DFT results

formula & space group & system & functional & remark & result & observed \\
\hline
AgCuNiAl & F-43m & neutral silver-on-copper antisite defect, 32-atom host supercell & LDA & - & density of states within about 0.4 eV of the Fermi level 0.405 states/eV per atom & - \\
Ni2SbTe2 & P6_3/mmc & (11-20) surface plane, 5.8-Å-thick slab & GGA-PBE & - & density of states within about 0.4 eV of the Fermi level 0.826 states/eV per atom & - \\
filled skutterudite LaFe4P12 & - & - & r²SCAN & - & density of states within about 0.4 eV of the Fermi level 0.286 states/eV per atom & - \\
Ga2AlBi3 & P3m1 & - & PBE+D3(BJ) & doubtful & density of states within about 0.4 eV of the Fermi level 0.088 states/eV per atom & - \\
Cu5NiSn2 & Pmm2 & neutral copper-site vacancy (site 2 of 3), 32-atom host supercell & GGA-PBE & - & density of states within about 0.4 eV of the Fermi level 0.391 states/eV per atom & - \\
MnFeCo3Ni3 & R-3m & neutral iron-on-manganese antisite defect, 32-atom host supercell & GGA-PBEsol & - & density of states within about 0.4 eV of the Fermi level 1.054 states/eV per atom; spin polarisation near the Fermi level -31.02 %; largest spin moment on one atom 2.780 μB & - \\
NbSi3C4 & P3m1 & neutral silicon-on-niobium antisite defect, 32-atom host supercell & LAK & - & density of states within about 0.4 eV of the Fermi level 0.148 states/eV per atom & - \\
orthorhombic dicobalt silicide & - & - & GGA-PBE & - & density of states within about 0.4 eV of the Fermi level 0.970 states/eV per atom; spin polarisation near the Fermi level -8.20 %; largest spin moment on one atom 0.432 μB & - \\
LiTi2O4 spinel & - & boron substitutional on oxygen, 12.5% B doping & LDA & - & density of states within about 0.4 eV of the Fermi level 0.327 states/eV per atom & - \\
tetrataenite (FeNi) & - & - & GGA-PBEsol & - & density of states within about 0.4 eV of the Fermi level 0.799 states/eV per atom; spin polarisation near the Fermi level -28.00 %; largest spin moment on one atom 2.529 μB; Drude plasma energy (mean over directions) 6.370 eV; Drude plasma energy (in the basal plane) 6.489 eV; Drude plasma energy (along c) 6.124 eV & Fe0.5Ni0.5 (alloy, Fm-3m): ordered moment 2.6 μB (for Fe, neutron diffraction and magnetometry) \\
Ti3MoAl8 & Imm2 & neutral aluminum-site vacancy (site 4 of 8), 24-atom host supercell & GGA-PBEsol & - & density of states within about 0.4 eV of the Fermi level 0.595 states/eV per atom & - \\
KTiZrSnO6 & Cm & - & LDA & doubtful: the average over energy may be far from the value at the Fermi level itself, and can even change the other way & density of states within about 0.4 eV of the Fermi level 0.247 states/eV per atom & - \\
HfZr2Ti5N4 & Amm2 & - & GGA-PBE & - & density of states within about 0.4 eV of the Fermi level 0.519 states/eV per atom & - \\
ZrTiTe4 & P2/m & - & LDA & - & density of states within about 0.4 eV of the Fermi level 0.441 states/eV per atom & - \\
Ti3VWSi3 & P6_322 & - & rSCAN & doubtful: the average over energy may be far from the value at the Fermi level itself, and can even change the other way & density of states within about 0.4 eV of the Fermi level 0.626 states/eV per atom & - \\
TiMo3N2 & Imm2 & - & WC & - & density of states within about 0.4 eV of the Fermi level 0.472 states/eV per atom & - \\
Sn2S3Te & P3m1 & - & revPBE+D3(BJ) & - & density of states within about 0.4 eV of the Fermi level 0.232 states/eV per atom & - \\
Fe5PtNi4 & Pmmm & - & AM05 & - & density of states within about 0.4 eV of the Fermi level 0.815 states/eV per atom; spin polarisation near the Fermi level -36.38 %; largest spin moment on one atom 2.641 μB & - \\
BaFe2Al9 & P6/mmm & nickel substitutional on iron, site fraction 1/4 & GGA-PBEsol & - & density of states within about 0.4 eV of the Fermi level 0.423 states/eV per atom & - \\
IrPdSi2 & Pmn2_1 & - & r²SCAN & - & density of states within about 0.4 eV of the Fermi level 0.170 states/eV per atom & - \\
NaMnP & P4/nmm & - & GGA-PBE & - & density of states within about 0.4 eV of the Fermi level 0.595 states/eV per atom; spin polarisation near the Fermi level -27.79 %; largest spin moment on one atom 1.527 μB & ordered moment 3.63 μB (powder, for Mn, 15 K, neutron diffraction) \\
ZrTaVSi6 & P2 & - & r²SCAN & - & density of states within about 0.4 eV of the Fermi level 0.279 states/eV per atom; energy of mixing from ZrTa2Si6 and ZrV2Si6 in the C222 structure 7.748 meV/atom & - \\
CuZnS2 & P3m1 & antimony substitutional on copper, doped at 1 in 9, biaxially strained by +2% in the (0001) plane & GGA-PBEsol & - & density of states within about 0.4 eV of the Fermi level 0.379 states/eV per atom & - \\
Sn2Ge3 & Cm & Al substituting for Ge (site 6 of 6), 1 in 18 & GGA-PBEsol & - & density of states within about 0.4 eV of the Fermi level 0.130 states/eV per atom & - \\